DFT results

monoclinic Zr$_2$NiGeSi [C2/m] / SevenNet-l3i5 (machine-learned potential) / G$_{VRH}$ 66.19 GPa / Hill-averaged Young's modulus 173.0 GPa / Poisson's ratio (Voigt–Reuss–Hill average) 0.307 / longitudinal acoustic velocity (polycrystalline average) 5.893 km/s / S-wave velocity of the polycrystalline material 3.109 km/s / elastic Debye temperature θ$_D$ 405.8 K
Ta2MoOs [Fm-3m] / MACE-MPA-0 (machine-learned potential) / G$_{VRH}$ 145.5 GPa / Hill-averaged Young's modulus 383.0 GPa / elastic constant C$_{11}$ 591.9 GPa / elastic constant C$_{12}$ 223.7 GPa / elastic constant C$_{44}$ 124.3 GPa / Poisson's ratio (Voigt–Reuss–Hill average) 0.316
hexagonal Ti$_4$AlGeC$_2$ [P-6m2] / PET-OMat-S (machine-learned potential) / G$_{VRH}$ 109.4 GPa / Hill-averaged Young's modulus 261.7 GPa / elastic constant C$_{11}$ 288.7 GPa / elastic constant C$_{12}$ 81.86 GPa / elastic constant C$_{13}$ 63.13 GPa / elastic constant C$_{33}$ 298.0 GPa
rhombohedral Cd$_6$HgS$_3$Te$_4$ [R3m] / PET-MAD-S 1.6 (machine-learned potential) / G$_{VRH}$ 13.82 GPa / Hill-averaged Young's modulus 37.57 GPa / elastic constant C$_{11}$ 66.69 GPa / elastic constant C$_{12}$ 33.40 GPa / elastic constant C$_{13}$ 31.93 GPa / elastic constant C$_{33}$ 72.70 GPa
trigonal AcRuCoO$_6$ [P312] / PET-OMat-S (machine-learned potential) / G$_{VRH}$ 40.83 GPa / Hill-averaged Young's modulus 110.7 GPa / elastic constant C$_{11}$ 214.4 GPa / elastic constant C$_{12}$ 118.2 GPa / elastic constant C$_{13}$ 85.81 GPa / elastic constant C$_{33}$ 160.1 GPa
tetragonal FrLiHgS$_2$ [I-4m2] / PET-MAD-S 1.6 (machine-learned potential) / G$_{VRH}$ 17.41 GPa / Hill-averaged Young's modulus 43.10 GPa / elastic constant C$_{11}$ 57.95 GPa / elastic constant C$_{12}$ 9.03 GPa / elastic constant C$_{13}$ 15.49 GPa / elastic constant C$_{33}$ 50.55 GPa
tetragonal Ag$_2$Cu$_5$ [I4/mmm], starting from the I4/mmm structure / SevenNet-l3i5 (machine-learned potential) / G$_{VRH}$ 24.77 GPa / Hill-averaged Young's modulus 69.39 GPa / elastic constant C$_{11}$ 133.8 GPa / elastic constant C$_{12}$ 101.7 GPa / elastic constant C$_{13}$ 114.5 GPa / elastic constant C$_{33}$ 121.0 GPa
trigonal HfMo$_3$Ti$_2$N$_6$ [P3m1] / MACE-MPA-0 (machine-learned potential) / G$_{VRH}$ 147.9 GPa / Hill-averaged Young's modulus 385.1 GPa / elastic constant C$_{11}$ 515.1 GPa / elastic constant C$_{12}$ 202.8 GPa / elastic constant C$_{13}$ 222.1 GPa / elastic constant C$_{33}$ 603.8 GPa
rhombohedral KNi$_2$IO$_6$ [R3] / PET-OMat-S (machine-learned potential) (remark: not the ground state) / G$_{VRH}$ 42.69 GPa / Hill-averaged Young's modulus 112.2 GPa / elastic constant C$_{11}$ 175.0 GPa / elastic constant C$_{12}$ 84.04 GPa / elastic constant C$_{13}$ 56.40 GPa / elastic constant C$_{33}$ 165.7 GPa
orthorhombic Ru$_3$Al$_2$Si [Cmmm] / MACE-MPA-0 (machine-learned potential) / G$_{VRH}$ 130.6 GPa / Hill-averaged Young's modulus 327.1 GPa / Poisson's ratio (Voigt–Reuss–Hill average) 0.253 / longitudinal acoustic velocity (polycrystalline average) 7.000 km/s / S-wave velocity of the polycrystalline material 4.027 km/s / elastic Debye temperature θ$_D$ 562.7 K
CO2 [P42/mnm], started as P41212 / rVV10 / G$_{VRH}$ 4.57 GPa / Hill-averaged Young's modulus 11.89 GPa / structural energy difference relative to the Pbcn form -5.57 meV per atom / Poisson's ratio (Voigt–Reuss–Hill average) 0.300; vs experimental value: CO2 (Pa-3): Poisson's ratio = 0.26 (80 K); CO2 (solid, Pa-3): Young's modulus = 13.12 GPa (80 K)
tetragonal HfTiSn$_4$Al$_6$ [I-42m] / PET-MAD-S 1.6 (machine-learned potential) / G$_{VRH}$ 50.30 GPa / Hill-averaged Young's modulus 125.0 GPa / elastic constant C$_{11}$ 136.8 GPa / elastic constant C$_{12}$ 38.68 GPa / elastic constant C$_{13}$ 55.41 GPa / elastic constant C$_{33}$ 164.3 GPa
Ba4Zr3O10 [I4/mmm] / SevenNet-l3i5+D3(BJ) (machine-learned potential) / G$_{VRH}$ 74.01 GPa / Hill-averaged Young's modulus 187.1 GPa / elastic constant C$_{11}$ 264.1 GPa / elastic constant C$_{12}$ 63.10 GPa / elastic constant C$_{13}$ 72.65 GPa / elastic constant C$_{33}$ 242.2 GPa
AuNiS2 [P2/c] / PET-OMat-S (machine-learned potential) / G$_{VRH}$ 29.01 GPa / Hill-averaged Young's modulus 78.64 GPa / Poisson's ratio (Voigt–Reuss–Hill average) 0.355 / longitudinal acoustic velocity (polycrystalline average) 4.111 km/s / S-wave velocity of the polycrystalline material 1.948 km/s / elastic Debye temperature θ$_D$ 252.0 K
Zr2SeS [Ama2] / PET-OMat-S (machine-learned potential) / G$_{VRH}$ 24.09 GPa / Hill-averaged Young's modulus 63.41 GPa / max. Γ phonon freq. (computed cell) 313.7 cm-1 / configurational energy (Imma ordering taken as zero) -4.535 meV per atom / Poisson's ratio (Voigt–Reuss–Hill average) 0.316 / longitudinal acoustic velocity (polycrystalline average) 3.787 km/s
rhombohedral Sc$_2$Te$_3$ [R-3c] / PBEsol / G$_{VRH}$ 24.39 GPa / Hill-averaged Young's modulus 63.19 GPa / elastic constant C$_{11}$ 75.98 GPa / elastic constant C$_{12}$ 32.91 GPa / elastic constant C$_{13}$ 40.81 GPa / elastic constant C$_{33}$ 85.49 GPa
rhombohedral HfMo$_3$C$_2$N$_2$ [R-3m] / PET-OMat-S (machine-learned potential) / G$_{VRH}$ 75.99 GPa / Hill-averaged Young's modulus 210.2 GPa / elastic constant C$_{11}$ 437.5 GPa / elastic constant C$_{12}$ 219.6 GPa / elastic constant C$_{13}$ 276.3 GPa / elastic constant C$_{33}$ 310.4 GPa
tetragonal Mn$_5$Fe$_2$Co$_3$ [P4/mmm] / MEAM (force field) / G$_{VRH}$ 48.69 GPa / Hill-averaged Young's modulus 133.2 GPa / elastic constant C$_{11}$ 185.5 GPa / elastic constant C$_{12}$ 165.1 GPa / elastic constant C$_{13}$ 149.8 GPa / elastic constant C$_{33}$ 216.3 GPa
monoclinic V$_5$Pt$_7$ [C2/m] / PET-OMat-S (machine-learned potential) / G$_{VRH}$ 106.9 GPa / Hill-averaged Young's modulus 276.8 GPa / Poisson's ratio (Voigt–Reuss–Hill average) 0.295 / longitudinal acoustic velocity (polycrystalline average) 4.876 km/s / S-wave velocity of the polycrystalline material 2.630 km/s / elastic Debye temperature θ$_D$ 358.4 K
rhombohedral Zr$_6$CBi [R-3], lattice parameters set to Zr$_6$CSb values / SevenNet-0 (machine-learned potential) / G$_{VRH}$ 14.15 GPa / Hill-averaged Young's modulus 40.03 GPa / elastic constant C$_{11}$ 109.7 GPa / elastic constant C$_{12}$ 71.95 GPa / elastic constant C$_{13}$ 59.83 GPa / elastic constant C$_{33}$ 102.6 GPa
tetragonal In$_2$BiP [P-4m2] / LDA / G$_{VRH}$ 19.64 GPa / Hill-averaged Young's modulus 52.19 GPa / elastic constant C$_{11}$ 80.67 GPa / elastic constant C$_{12}$ 30.66 GPa / elastic constant C$_{13}$ 40.54 GPa / elastic constant C$_{33}$ 72.18 GPa
monoclinic Nb$_2$Pd$_7$ [C2/m] / PET-OMat-S (machine-learned potential) / G$_{VRH}$ 58.60 GPa / Hill-averaged Young's modulus 158.3 GPa / Poisson's ratio (Voigt–Reuss–Hill average) 0.350 / longitudinal acoustic velocity (polycrystalline average) 4.884 km/s / S-wave velocity of the polycrystalline material 2.343 km/s / elastic Debye temperature θ$_D$ 310.7 K
tetragonal SnGeTe$_2$ [P4/mmm] / PBEsol / G$_{VRH}$ 36.43 GPa / Hill-averaged Young's modulus 88.61 GPa / elastic constant C$_{11}$ 99.68 GPa / elastic constant C$_{12}$ 57.34 GPa / elastic constant C$_{13}$ 0.23 GPa / elastic constant C$_{33}$ 153.3 GPa
triclinic BiSb$_3$P$_4$O$_4$ [P1] / rVV10 / G$_{VRH}$ 10.63 GPa / Hill-averaged Young's modulus 27.09 GPa / Poisson's ratio (Voigt–Reuss–Hill average) 0.274 / longitudinal acoustic velocity (polycrystalline average) 2.704 km/s / S-wave velocity of the polycrystalline material 1.508 km/s
CsV2S2O [P4/mmm] / MACE-MPA-0 (machine-learned potential) / G$_{VRH}$ 23.83 GPa / Hill-averaged Young's modulus 57.91 GPa / Poisson's ratio (Voigt–Reuss–Hill average) 0.215 / longitudinal acoustic velocity (polycrystalline average) 3.967 km/s / S-wave velocity of the polycrystalline material 2.390 km/s / elastic Debye temperature θ$_D$ 285.7 K
monoclinic PdCdCu$_3$ [C2/c] / MACE-MPA-0 (machine-learned potential) / G$_{VRH}$ 36.54 GPa / Hill-averaged Young's modulus 99.48 GPa / Poisson's ratio (Voigt–Reuss–Hill average) 0.361 / longitudinal acoustic velocity (polycrystalline average) 4.214 km/s / S-wave velocity of the polycrystalline material 1.964 km/s / elastic Debye temperature θ$_D$ 270.9 K
monoclinic C$_{20}$H$_{12}$N$_4$S$_4$ [C2/c] / PET-MAD-S 1.6+D3(BJ) (machine-learned potential) / G$_{VRH}$ 4.46 GPa / Hill-averaged Young's modulus 11.70 GPa / Poisson's ratio (Voigt–Reuss–Hill average) 0.312
Sr3SnSe [Pm-3m] / AM05 / G$_{VRH}$ 19.05 GPa / Hill-averaged Young's modulus 46.92 GPa / elastic constant C$_{11}$ 78.80 GPa / elastic constant C$_{12}$ 4.27 GPa / elastic constant C$_{44}$ 11.73 GPa / Poisson's ratio (Voigt–Reuss–Hill average) 0.231
triclinic C$_4$H$_5$BrAtN$_3$ [P-1] / rVV10 / G$_{VRH}$ 5.47 GPa / Hill-averaged Young's modulus 14.53 GPa / Poisson's ratio (Voigt–Reuss–Hill average) 0.328
monoclinic Sc$_8$Co$_4$SnSb$_3$ [Cm] / PET-OMat-S (machine-learned potential) / G$_{VRH}$ 39.15 GPa / Hill-averaged Young's modulus 101.6 GPa / Poisson's ratio (Voigt–Reuss–Hill average) 0.298 / longitudinal acoustic velocity (polycrystalline average) 4.854 km/s / S-wave velocity of the polycrystalline material 2.604 km/s / elastic Debye temperature θ$_D$ 322.2 K
SnS2 [P42/nmc] / MACE-MPA-0+D3(BJ) (machine-learned potential) / G$_{VRH}$ 13.14 GPa / Hill-averaged Young's modulus 34.28 GPa / elastic constant C$_{11}$ 83.63 GPa / elastic constant C$_{12}$ 12.15 GPa / elastic constant C$_{13}$ 20.90 GPa / elastic constant C$_{33}$ 25.73 GPa
hexagonal Dy$_3$Li$_3$Si$_2$Ge [P-62m] / MACE-MPA-0 (machine-learned potential) / G$_{VRH}$ 44.59 GPa / Hill-averaged Young's modulus 106.3 GPa / elastic constant C$_{11}$ 101.0 GPa / elastic constant C$_{12}$ 27.53 GPa / elastic constant C$_{13}$ 36.30 GPa / elastic constant C$_{33}$ 117.9 GPa